Computed values

| crystal | symmetry | system | theory | remark | theoretical energy gap [eV] | observed |
|---|---|---|---|---|---|---|
| MgTlP | P4/nmm | - | LDA | doubtful: it relaxed to a cell whose proportions differ from the given one's by over 8% | 0.10 | - |
| LuLa3O6 | P3m1 | - | vdW-DF2 | - | 3.85 | - |
| V2S3Te | P3m1 | on the lattice of Ge2S3Te | r²SCAN+rVV10 | - | 0.00 | - |
| AlAu2Hf | P63/mmc | - | HSE06 | - | 0.00 | - |
| NaLiO2 | P-6m2 | - | HISS | - | 5.14 | - |
| wurtzite InSb | - | [0001], [1-100] shear strain component = +4.5% | HSE06 | doubtful: the gap is so narrow that the bands may be crossed or inverted | 0.12 | unstrained InSb (zinc blende, F-43m): band gap 0.24 eV |
| Ga2CS | I-42d | (100) in-plane biaxial strain of -3.6% | PBEsol | - | 1.31 | - |
| Sr2Bi2O2Se3 | C2/m | - | HSE06 | - | 1.71 | - |
| Hg3Sb2Br2 | P-1 | - | r²SCAN+D3(BJ) | - | 0.28 | - |
| AgNiSc2 | P4/mmm | - | rSCAN | - | 0.00 | - |
| body-centered cubic W | - | under uniaxial strain of -0.5% in the [111] direction | PBEsol | - | 0.00 | unstrained W (Im-3m): band gap 0 eV (a metal, no gap) |
| TaGaBa2O6 | Fm-3m | - | HSE06 | - | 5.58 | - |
| RuPd2NiGe2 | P-4m2 | +0.5% uniaxial strain along [001] | SOGGA | - | 0.00 | - |
| Ga5P3AsSb | R3m | - | r²SCAN+rVV10 | - | 0.20 | - |
| orthorhombic perovskite NbKO3 | - | (001) in-plane biaxial strain of -2.4% | DD-RSH-CAM | - | 4.54 | - |
| CdBeO2 | I-42d | P = 6 GPa | HSE06 | - | 3.05 | - |
| WNbFe | Imma | - | PBEsol+SOC | - | 0.00 | - |
| Cs2VI3F | Immm | +1% uniaxial strain along [010] | MS1 | - | 1.27 | - |
| Zr3HfC2As2 | P3m1 | - | HSE06 | - | 0.00 | - |
| GaHg2AgSe2S2 | Fmm2 | - | LDA | - | 0.00 | - |
| OCl2 | I41/amd | - | GW (G0W0@r²SCAN) | - | 3.82 | - |
| Bi2OS2 | Cmc21 | - | HSE06 | - | 2.05 | Bi2OS2 (tetragonal layered, CeOBiS2 type, P4/nmm): band gap 0.99 eV (powder, diffuse reflectance) |
| PtS | P42/mmc | under uniaxial strain of -0.5% in the [100] direction | HSE06 | - | 1.67 | unstrained PtS (P42/mmc): band gap 0.64 eV (thermal gap) |
| Cs2CaS2O8 | R-3m | - | RS-DDH | - | 9.32 | - |
| zinc blende GaN | - | under uniaxial strain of -1.5% in the [111] direction | HSE06 | - | 2.99 | unstrained GaN (cubic, F-43m): band gap 3.3 eV |
| Zn3Pt2Y | Imm2 | - | r2SCAN | - | 0.00 | - |
| GaPtMg2Sr | I4mm | - | PBEsol | - | 0.00 | - |
| GaYN2 | P-4m2 | under uniaxial strain of +1% in the [100] direction | PBEsol | - | 0.36 | - |
| SiSn | Pmm2 | - | PBEsol+SOC | doubtful: the gap is so narrow that the bands may be crossed or inverted | 0.13 | - |
| Ga2MgSiAs4 | I-42m | - | LDA | - | 0.69 | - |
| ZrHf2Se2Te4 | P3m1 | under uniaxial strain of -0.8% in the [11-20] direction | r2SCAN | - | 0.00 | - |
| Pb4S2SeTe | P4mm | +4.5% uniaxial strain along [100], other dimensions held | HSE06 | - | 0.53 | - |